Computed values

Calculations on rutile TiO₂ with HSE06 yield a calculated Eg (direct) of 3.311 eV. Measurements on TiO2 (P42/mnm) find a smallest direct gap of 3.2 eV (rutile).
With PBEsol, we obtain for the hexagonal MgZnNF(11-20) surface (#187) (5.3 Å film) a calculated Eg (direct) of 1.526 eV.
Calculations on an isolated sheet of monoclinic BiSbTe₃ (#12) (2 layers) with r²SCAN+D3(BJ) yield a calculated Eg (direct) of 0.726 eV.
Calculations on the (100) surface plane of stishovite (SiO₂) (10.6 Å film) with HSE06@PBE yield a calculated Eg (direct) of 6.519 eV. In experiments on bulk SiO2 (P42/mnm), the optical gap is 8.75 eV (single crystal, 290 K, optical absorption threshold).
With PBEsol, we obtain for monoclinic InAlGa₂S₆ (#8) a calculated Eg (direct) of 1.560 eV.
Calculations on the monoclinic Mg₃ZnO₄(010) surface (#12) (6.0 Å film) with PBE yield a calculated Eg (direct) of 1.469 eV.
Calculations on the tetragonal Ca₃BN₃(110) surface (#123) (5.0 Å film) with PBEsol yield a calculated Eg (direct) of 0.925 eV.
With LDA, we obtain for the CuPt-ordered Ga₂PAs(11-20) surface (#160) (6.0 Å film) a calculated Eg (direct) of 0.578 eV. In the lab, GaP0.5As0.5 (alloy, F-43m) shows a smallest direct gap of 2.04 eV (polycrystal, 1e+17 carriers per cm³, 300 K, electroreflectance).